Calculations on silicon-site manganese (MnSi) in K2NiF4-type Ca$_2$SiO$_4$ (sublattice concentration 1/5) with HSE yield a theoretical largest energy gap near the Fermi level of 3.845 eV, a theoretical HOMO-LUMO gap of 3.845 eV, a total magnetization of the cell of 3 Bohr magnetons and a largest local spin magnetic moment μ$_{spin}$ of 2.612 Bohr magnetons.
As measured, ZnCu2SiS4 (Pmn21) has a band gap of 3.04 eV (orthorhombic, wurtzite-derived). Calculations on wurtz-stannite ZnCu$_2$SiS$_4$ with GW (G0W0@r²SCAN) yield a theoretical largest energy gap near the Fermi level of 2.219 eV and a theoretical HOMO-LUMO gap of 2.219 eV.
Measurements on undoped VLuO4 (I41/amd) find a band gap of 3.79 eV (normal-incidence reflectance maximum). Calculations on oxygen-site hydrogen (H$_\text{O}$) in zircon-type VLuO$_4$ (sublattice concentration 1/24) with RS-DDH yield a theoretical largest energy gap near the Fermi level of 3.023 eV, a theoretical HOMO-LUMO gap of 3.023 eV, a total magnetization of the cell of 1 Bohr magnetons and a largest local spin magnetic moment μ$_{spin}$ of 0.720 Bohr magnetons.
With HSE, we obtain for SrH$_{12}$O$_6$Cl$_2$ in P321, trigonal a theoretical largest energy gap near the Fermi level of 6.394 eV and a theoretical HOMO-LUMO gap of 6.394 eV.
With LAK, we obtain for germanium-site lead (PbGe) in MnCaGe$_2$O$_7$ in C2, monoclinic (sublattice concentration 1/6) a theoretical largest energy gap near the Fermi level of 1.655 eV and a theoretical HOMO-LUMO gap of 1.655 eV.
In the lab, undoped NiO (R-3m) shows a band gap of 3.5 eV (4 K, optical reflectivity). Calculations on nickel-site calcium (CaNi) in NiO in R$\bar{3}$m, rhombohedral (sublattice concentration 1/14) with DD-RSH-CAM yield a theoretical largest energy gap near the Fermi level of 4.617 eV, a theoretical HOMO-LUMO gap of 4.617 eV, a total magnetization of the cell of 2 Bohr magnetons and a largest local spin magnetic moment μ$_{spin}$ of 1.764 Bohr magnetons.
In experiments on unstrained LiF (rock salt, Fm-3m), the band gap is 13.7 eV (mostly low-temperature values). Calculations on LiF in I4/mmm, tetragonal (with -1.6% equibiaxial strain applied parallel to (001)) with HSE06@PBE yield a theoretical largest energy gap near the Fermi level of 11.64 eV and a theoretical HOMO-LUMO gap of 11.64 eV.
With M05, we obtain for Ag substituting for Cu in Cu2HgSiS2Te2 in C2 (1 in 8) a theoretical largest energy gap near the Fermi level of 2.000 eV and a theoretical HOMO-LUMO gap of 2.000 eV.
In experiments on HgO (Pnma), the band gap is 1.9 eV (montroydite). Calculations on montroydite (HgO) in Pnma with HSE yield a theoretical largest energy gap near the Fermi level of 2.387 eV and a theoretical HOMO-LUMO gap of 2.387 eV.
Calculations on ordered Ge$_{0.5}$Si$_{0.5}$O$_2$ in Cmmm, orthorhombic with HSE yield a theoretical largest energy gap near the Fermi level of 5.293 eV and a theoretical HOMO-LUMO gap of 5.293 eV.
With HISS, we obtain for the neutral sulfur vacancy (VS) (site 3 of 3) in HgCd$_6$S$_3$Te$_4$ in R3m, rhombohedral (42-atom supercell) a theoretical largest energy gap near the Fermi level of 0.817 eV and a theoretical HOMO-LUMO gap of 0.817 eV.
With HSE06@PBE, we obtain for the neutral sulfur vacancy (VS) in cubic Li$_2$S (48-atom supercell) a theoretical largest energy gap near the Fermi level of 2.381 eV and a theoretical HOMO-LUMO gap of 1.822 eV.